formula; space group; expt.; functional; remark; result
Li3Be4Si4; #139; -; DFT (r2SCAN); -; enthalpy of formation -0.01 eV per atom
Sn2O3; R3m; -; DFT (r2SCAN); -; enthalpy of formation -1.50 eV per atom
BaGe7P12; #148; -; DFT (r2SCAN); -; "crystallographic density Dx 3.87 g/cm3; E_hull (compound itself excluded from the hull) -25 meV atom⁻¹; cohesive energy per atom 3.71 eV per atom"
GeOCl2; #36; -; DFT (r2SCAN); -; theoretical bandgap energy 4.68 eV
PaTe; #221; -; r²SCAN+rVV10; the magnetic order is undecided; net spin moment 0.79 Bohr magnetons per atom
scheelite-type SrZnF4; -; volume 14.42 Å³/atom (diffraction); DFT (r2SCAN); -; volume per atom 14.4 Å3/atom
Ba4GeTe2; #122; -; hybrid DFT (HSE06); -; theoretical Eg (direct) 1.05 eV
InSnBr3; R3c; -; hybrid DFT (HSE06); -; theoretical Eg (direct) 3.42 eV
KY(CO3)F2; #160; -; DFT (r2SCAN); -; volume per atom 15.1 Å3/atom
KOH (caustic potash); #36; -; DFT (r2SCAN); -; net spin moment 0.00 Bohr magnetons per atom
Ag2CuTaSe4; P-42m; -; DFT (PBE); -; "electron effective mass in the lightest direction 0.66 m₀; electron effective mass in the heaviest direction 0.72 m₀; electron density-of-states effective mass 0.62 m₀; interband spacing to the next-higher band at the electron band edge 0.45 eV; smallest vertical gap to the next band up among states near the conduction band edge 0.36 eV; effective hole mass mh* along the direction of smallest mass 0.69 m₀"
CaPb2Cl6; #189; -; DFT (r2SCAN); -; electronic part of the relative permittivity (εel) 4.64
CsNb3S6; P-62m; -; DFT (r2SCAN); -; "crystallographic density Dx 3.82 g/cm3; E_hull (compound itself excluded from the hull) -10 meV atom⁻¹; cohesive energy per atom 5.19 eV per atom; electronic DOS g(EF) 0.53 per eV per atom"
AcNi; #194; -; DFT (PBEsol); -; net spin moment 0.00 Bohr magnetons per atom
NaTaN2; #13; -; DFT (r2SCAN); -; "crystallographic density Dx 8.06 g/cm3; cohesive energy per atom 5.77 eV per atom"
ZrGeAs; #129; -; DFT (r2SCAN); -; volume per atom 18.9 Å3/atom
CsTlF2; #166; -; r²SCAN+rVV10; -; "frequency of the lowest-lying optical mode 26 cm^-1; spectral width with ε′ < 0 between 30 and 330 cm⁻¹ 124 cm^-1"
Mg4ScPS4; Cm; -; hybrid DFT (HSE06); -; net spin moment 0.00 Bohr magnetons per atom
Pt2InSb; #164; -; DFT (r2SCAN); -; enthalpy of formation -0.55 eV per atom
Ba5Cd2Ga3Pb; #187; -; DFT (r2SCAN); -; volume per atom 33.7 Å3/atom
Sr2Sb2O2Se3; #12; -; r²SCAN+rVV10 with independent particles and HSE06's gap, at long wavelengths; -; "Δn(ω→0) in the IPA 1.358; zero-frequency IPA refractive index n(0) 3.23"
GaGeSiP; #160; -; hybrid DFT (HSE06); -; enthalpy of formation -0.24 eV per atom
HfTiSi; #139; -; DFT (r2SCAN); -; net spin moment 0.00 Bohr magnetons per atom
PbHg2S2Br2; #24; -; r²SCAN+rVV10; -; volume per atom 29.8 Å3/atom
Ca(SCN)2 (calcium thiocyanate); #15; -; r²SCAN+rVV10; -; static dielectric constant 7.2
SnBr2Cl4; C222; -; DFT (PBE); -; enthalpy of formation -0.69 eV per atom
YZnGa; #187; -; DFT (PBEsol); -; "minimum eigenvalue of the electron-phonon resistivity tensor ρe-ph at 300 K 15.05 μΩ·cm; ratio of the resistivity along the least conductive direction to that along the most conductive 3.96; phonon-limited electrical resistivity at 77 K from the Ziman formula 3.23 μΩ·cm; phonon-limited temperature coefficient of resistivity α (300 K) 0.36 % per K; Drude relaxation time at 300 K 38.0 fs; plasma frequency (PBEsol) 2.54 eV"
Rh2BeGe; Fm-3m; -; DFT (r2SCAN); -; "crystallographic density Dx 9.77 g/cm3; cohesive energy per atom 5.23 eV per atom; electronic DOS g(EF) 0.279 per eV per atom"
SnGeF4; #5; -; rev-vdW-DF2; -; volume per atom 17.0 Å3/atom
YB3O6; C2; -; DFT (r2SCAN); -; volume per atom 11.8 Å3/atom
Li2Ba3CuAs3; P-6m2; -; hybrid DFT (HSE06); -; theoretical Eg (direct) 1.20 eV
Na2Ti5O11; C2/m; -; DFT (PBEsol); -; crystallographic density Dx 3.59 g/cm3